DFT results

Calculations on the barium vanadium oxide BaV6O11 (P63/mmc) with vdW-DF-cx yield a formation enthalpy of -2.6 eV/atom.
Experimentally, GaSb (F-43m) has a formation enthalpy of -41.7 kJ/mol (ZnS type, 298 K). Calculations on zincblende GaSb (F-43m) with BLYP yield a formation enthalpy of -0.2 eV/atom.
Experiment gives CrO2 (P42/mnm) a formation enthalpy of -598 kJ/mol (298 K). Calculations on rutile CrO2 (P42/mnm) with PBE+D3 yield a formation enthalpy of -1.9 eV/atom.
With r2SCAN+rVV10, we obtain for the Rh-Ti-Sn compound Rh2TiSn (I4/mmm) a formation enthalpy of -0.8 eV/atom.
Experimentally, Pb2O3 (P21/c) has a formation enthalpy of -491.7 kJ/mol (298 K). With optB88-vdW, we obtain for the lead oxide Pb2O3 (P21/c) a formation enthalpy of -1.1 eV/atom.
Measurements on NiSO4 (Cmcm) find a formation enthalpy of -872.9 kJ/mol (298.15 K). Calculations on NiSO4 (Cmcm) with r2SCAN+D3 yield a formation enthalpy of -1.4 eV/atom.
As measured, ZnTe (F-43m) has a formation enthalpy of -28.1 kcal/mol (298 K). Calculations on sphalerite ZnTe with optB86b-vdW yield a formation enthalpy of -0.4 eV/atom.
Experiment gives Zr2Ga (I4/mcm) a formation enthalpy of -160.2 kJ/mol (powder, high-temperature direct synthesis calorimetry). Calculations on the Zr-Ga compound Zr2Ga (I4/mcm) with HSEsol yield a formation enthalpy of -0.5 eV/atom.
Experiment gives RhSi (P213) a formation enthalpy of -122.17 kJ/mol. Calculations on the rhodium silicide RhSi (P21/c) with r2SCANh yield a formation enthalpy of -0.9 eV/atom.
Calculations on CaB3O3(OH)5·4H2O (P21/c) with revPBE (remark: it relaxed far from the starting structure) yield a formation enthalpy of -1.4 eV/atom.
In experiments on Al2Mg3Si3O12 (Ia-3d), the formation enthalpy is -6286.5 kJ/mol (pyrope, 298 K). Calculations on Al2Mg3Si3O12 (Ia-3d) with BLYP yield a formation enthalpy of -2.9 eV/atom.
As measured, AlCo (Pm-3m) has a formation enthalpy of -26.4 kcal/mol (298 K). Calculations on β-AlCo with HSEsol yield a formation enthalpy of -0.5 eV/atom.